DFT results

Zn5S3Se2 in Cm was studied in vdW-DF2, where its formation energy equals -0.9 eV per atom.
Within HSE06, CoFeTa$_4$ in I422 is found to have a calculated band gap of 0.0 eV.
Within SevenNet-0 (machine-learned potential), La2Al3Ga in Pmm2 is found to have a volume of 25 Å³ per atom.
In2Al2N3As in Pm (-3% biaxial strain in the (001) plane) was studied in HSE06, where its volume equals 15 Å³ per atom.
Ir$_3$Pt$_3$V$_2$ in P$\bar{6}$m2 was studied in r2SCAN, where its phonon-limited resistivity at 300 K equals 38 μΩ cm.
Within HISS, NiRh$_2$MgC in P4/mmm is found to have a calculated band gap of 0.0 eV.
Within PET-OMat-S+D3(BJ) (machine-learned potential), VHfBr$_6$ in P$\bar{3}$1m is found to have a volume of 29 Å³ per atom.
AlBNAs in Pmm2 was studied in PET-MAD-S 1.6 (machine-learned potential), where its formation energy equals -0.2 eV per atom.
Within r2SCAN, Na$_2$KCsTe$_2$ in P4mm is found to have a hole mass (harmonic mean over directions) of 1.036 m_e.
Mo$_4$CoNb in Cmm2 ((001) plane strained biaxially by +1.6%) was studied in MS0, where its density of states within about 0.2 eV of the Fermi level equals 0.704 states/eV per atom.
Pt$_3$Co in Pm$\bar{3}$m was studied in vdW-DF, where its volume equals 15 Å³ per atom. Experimentally, it has a volume of 14.06 Å³/atom (diffraction).
Within HSE06, calcite-type InBO$_3$ is found to have a formation energy of -2.2 eV per atom.
Within PBEsol, PdRuZr$_4$ in P4/mmm is found to have an elastic constant C33 of 174.1 GPa, an elastic constant C44 of 68.17 GPa, a Drude plasma energy (mean over directions) of 4.158 eV, a Drude plasma energy (in the basal plane) of 4.533 eV, a Drude plasma energy (along c) of 3.281 eV and a resistivity times mean free path, ρλ (mean over directions) of 11.84 10⁻¹⁶ Ω m².
Zn$_4$Cs$_2$Rb$_2$As$_3$P in Cm was studied in HLE16, where its electron effective mass equals 0.12 electron masses.
Ag$_2$YSr in P4/mmm was studied in TPSS (remark: doubtful: the average over energy may be far from the value at the Fermi level itself, and can even change the other way), where its density of states within about 0.2 eV of the Fermi level equals 0.796 states/eV per atom.
SnHf$_3$S$_8$ in P2 was studied in SOGGA11, where its volume equals 23 Å³ per atom.
Within PBEsol, CuScSe$_2$ in P$\bar{4}$2$_1$m (remark: without LO-TO splitting) is found to have a highest zone-center phonon of 268 cm⁻¹.
Bi$_2$Si$_2$O$_7$ in C2/m was studied in r2SCAN+D3(BJ)-ATM, where its volume equals 14 Å³ per atom.
GaAlNa$_2$Se$_4$ in I$\bar{4}$ was studied in PBEsol, where its formation energy equals -0.9 eV per atom.
Mg$_2$SrTeO$_6$ in R$\bar{3}$ (pressurized to 7.5 GPa) was studied in PBEsol, where its lowest optical phonon at the zone centre (negative if imaginary) equals 103.9 cm⁻¹, its mean electronic relative permittivity equals 3.446, its long-wavelength refractive index (mean over directions) equals 1.857 and its birefringence (extraordinary less ordinary index) equals 0.050.
Within PBEsol, NiAgP in P4/nmm (in the MgNiP lattice) is found to have a resistivity times mean free path, ρλ (along c) of 10.40 10⁻¹⁶ Ω m².
Within PBEsol, Cd$_4$SbAsI$_2$ in I$\bar{4}$ is found to have a formation energy of -0.3 eV per atom.
HgHfO3 in R-3c was studied in r2SCAN+rVV10, where its volume equals 13 Å³ per atom.
ZrMn2Co2Cu in Imm2 was studied in AM05 (remark: not the ground state), where its density of states within about 0.4 eV of the Fermi level equals 1.220 states/eV per atom, its spin polarisation near the Fermi level equals 8.14 % and its largest spin moment on one atom equals 1.208 μB.
Sn$_4$Si$_3$C in P3m1 ((0001) plane strained biaxially by +0.75%) was studied in GFN1-xTB (tight binding), where its energy relative to the unstrained cell equals 0.552 meV/atom and its mean in-plane stress, positive in tension equals 0.602 GPa.
Within GFN1-xTB (tight binding), Si$_4$CGe$_3$ in Amm2 (pressurized to 6 GPa) is found to have a density of states within about 0.2 eV of the Fermi level of 0.173 states/eV per atom.
Within r2SCAN, MgSe in R3m (ε_[1$\bar{1}$00] = +2%, uniaxial) is found to have an energy relative to the unstrained cell of 1.611 meV/atom and a uniaxial stress, positive in tension of 0.997 GPa.
Within OFR2, In2AlGaN3As in Cm, no. 8 (remark: doubtful: it includes the strain energy of another functional's geometry) is found to have an energy of mixing from In2Ga2N3As and In2Al2N3As in the Cm structure of 1.340 meV/atom.
Within PBEsol+D3, LuP2O4Cl in P4/mmm, #123 is found to have a density of states within about 0.2 eV of the Fermi level of 0.056 states/eV per atom.
Ni$_3$RhLu$_2$ in R$\bar{3}$m was studied in r2SCAN+rVV10, where its density of states within about 0.2 eV of the Fermi level equals 0.865 states/eV per atom.
Sc$_4$O in Pm$\bar{3}$m was studied in r2SCAN, where its volume equals 19 Å³ per atom.
K$_2$GeBr$_4$ in C2/m was studied in PBEsol, where its mean electronic relative permittivity equals 4.093 and its long-wavelength refractive index (mean over directions) equals 2.023.